First-principles data

Li4Fe3F12 (space group P1) by r2SCAN+U → maximum on-site magnetic moment 4.03 μ_B, net magnetization 0.34 T, lowest energy among non-FM spin configurations, referenced to FM -34.9 meV per magnetic atom
Cs2PoF6 (space group P31c) by HSE06 → average volume per atom 22.9 A^3/atom
KNbS2 (space group P63/mmc) by HSEsol → formation energy -1.40 eV per atom
CoRh2O4 (space group Fd-3m) by PBE → magnetization M 0.00 μ_B/atom
NaAcF4 (space group P3) by r2SCAN0 → computed energy band gap 10.22 eV
Tl2FeAuCl6 (space group I4/mmm) by r2SCAN+U+rVV10 → magnetization M 0.00 μ_B/atom
IrAu4Zn5 (space group P2/m) by r2SCAN → average volume per atom 15.3 A^3/atom
calcite-type VBO3 by r2SCAN+rVV10 → theoretical density 4.11 g cm⁻³, cohesive energy of the solid 6.64 eV per atom
TlGa(SO4)2 (space group P321) by r2SCAN → formation energy -1.53 eV per atom
ordered Ba0.45Sr0.55O (space group R-3m) by G₀W₀@r2SCAN → minimum over k of Ec(k) − Ev(k) in r2SCAN-based G0W0 4.72 eV, ΔEg (direct minus fundamental, G0W0 from r²SCAN) 0.00 eV
TiFeCoSi (space group F-43m) by PBE → theoretical density 6.77 g cm⁻³, decomposition energy (negative if stable) 30 meV/atom, cohesive energy of the solid 5.59 eV per atom, DOS at the Fermi level 0.48 per eV per atom
BiCl3 (space group P21/c) by HSE06 with spin-orbit coupling → computed energy band gap 3.37 eV
NaCaRh2In2 (space group P21/m) by r2SCAN → magnetization M 0.00 μ_B/atom
MnRh2Se4 (space group Cm) by r2SCAN+rVV10 → computed minimum direct energy gap 0.34 eV
Ni2Mn5O12 (space group R-3) by PBE → maximum on-site magnetic moment 2.25 μ_B, net magnetization 0.33 T, lowest energy among non-FM spin configurations, referenced to FM -131 meV per magnetic atom
ordered Cs0.25K0.25Li0.5Cl (space group I-4) by r2SCAN+rVV10 → theoretical density 2.52 g cm⁻³, decomposition energy (negative if stable) 55 meV/atom, cohesive energy of the solid 3.44 eV per atom
U3P3S (space group R-3) by r2SCAN → maximum on-site magnetic moment 2.08 μ_B, net magnetization 0.56 T, magnitude of the spin polarisation of the Fermi-level density of states 100 %, lowest energy among non-FM spin configurations, referenced to FM 92 meV per magnetic atom
Zn2(NH3)H(BH4)2(NH2) (space group Cm) by PBE → formation energy -0.16 eV per atom
Na2MnAlH6 (space group Fm-3m) by r2SCAN → average volume per atom 10.0 A^3/atom
RbCuNiF6 (space group F-43m) by r2SCAN+U → maximum on-site magnetic moment 1.63 μ_B, net magnetization 0.00 T
TiPO3F3 (space group P-1), nonmagnetic calculation by r2SCAN+rVV10 → theoretical density 3.03 g cm⁻³, cohesive energy of the solid 5.53 eV per atom
MgCoRh2 (space group Fm-3m) by PBE → theoretical density 8.59 g cm⁻³, decomposition energy (negative if stable) 119 meV/atom, cohesive energy of the solid 4.61 eV per atom, DOS at the Fermi level 1.35 per eV per atom
CsVBr3 (space group P63/mmc) by r2SCAN+U → average volume per atom 32.5 A^3/atom [observed: volume = 31.36 Å³/atom (diffraction)]
Pb(VO)2(PO4)2 (space group P21/c) by r2SCAN+U (remark: the magnetic order is undecided) → magnetization M 0.13 μ_B/atom